Simulation summary

SrPtGe3 [I4mm]
functional: DFT-r2SCAN
net spin moment: 0.00 μB/atom

LaPtPb [P-62m]
functional: r2SCAN with the coupling to phonons
γ (r2SCAN): 4.34 mJ/(mol K²)

ZnI2 [I-42d], start: r²SCAN
functional: G₀W₀@r2SCAN
minimum direct G0W0 band gap (r2SCAN starting point): 4.75 eV
smallest vertical gap minus band gap by single-shot GW on r2SCAN orbitals: 0.00 eV
measured: ZnI2 (I41/acd): band gap = 4.75 eV

RbNa2Au3P2 [R-3m]
functional: r2SCAN+rVV10
volume per atom: 23.2 Å³ per atom

LiGe2N3 [Cmc21]
functional: r2SCAN+rVV10 with independent particles and HSE06's gap, where absorption reaches 1 per μm
optical absorption edge taken at α = 1 μm⁻¹: 4.45 eV

TaNbO4Cl2 [P21/m], start: r²SCAN
functional: GW (G₀W₀@r2SCAN)
calculated energy gap: 3.86 eV

BaRhSi3 [I4mm]
functional: PET-OMat, quasi-harmonic to first order, on a structure that the potential relaxed and DFT didn't
direction-averaged linear CTE at 300 K (MLIP): 9.7 10⁻⁶/K
mean linear thermal expansion coefficient from 300 to 1000 K predicted by a machine-learning potential: 10.4 10⁻⁶/K
Grüneisen γ (300 K, ML potential): 1.35
αV KT (300 K, ML potential): 2.64 MPa/K
MLIP-predicted coefficient of thermal expansion αa at 300 K: 14.1 10⁻⁶/K
linear thermal expansion coefficient along the b axis at 300 K from a machine-learned potential: 14.1 10⁻⁶/K

Ge(NH2)2 [Cmc21]
functional: r2SCAN+rVV10
ΔHf: -0.24 eV atom⁻¹

rhombohedral SbI3
functional: r2SCAN with independent particles and HSE06's gap
spread in the absorption edge across light polarizations: 0.00 eV

RbLu2F7 [Cmmm]
functional: HSE06, on the structure from r2SCAN
high-frequency dielectric constant (HSE06): 2.09

skippenite (Bi2TeSe2) [R-3m]
functional: r2SCAN+D3
volume per atom: 30.9 Å³ per atom
measured: volume = 29.43 Å³/atom (diffraction)

CaPb2Br6 [P-62m]
functional: DFT-r2SCAN
net spin moment: 0.00 μB/atom

VSbO4 [Cc]
functional: DFT-r2SCAN
ε_inf: 6.93

LuIrAl [Pnma]
functional: DFT-r2SCAN
width of the energy window where the principal components of Re ε differ in sign: 0.00 eV
chroma in the L*a*b* color space: 9
color coordinate L*: 75
a* (CIE 1976 L*a*b*): 8
CIELAB b*: -3
lowest plasma energy Ep over electric-field directions: 2.33 eV

ZrICl [R3m]
functional: HSE06+D3
calculated minimum direct band gap: 1.95 eV
density: 5.77 g/cm³
ΔE vs. competing phases: 63 meV/atom

LiScMg2Sn2 [Fdd2]
functional: DFT-r2SCAN
density: 3.65 g/cm³
ΔE vs. competing phases: 72 meV/atom
cohesive energy Ec: 2.97 eV atom⁻¹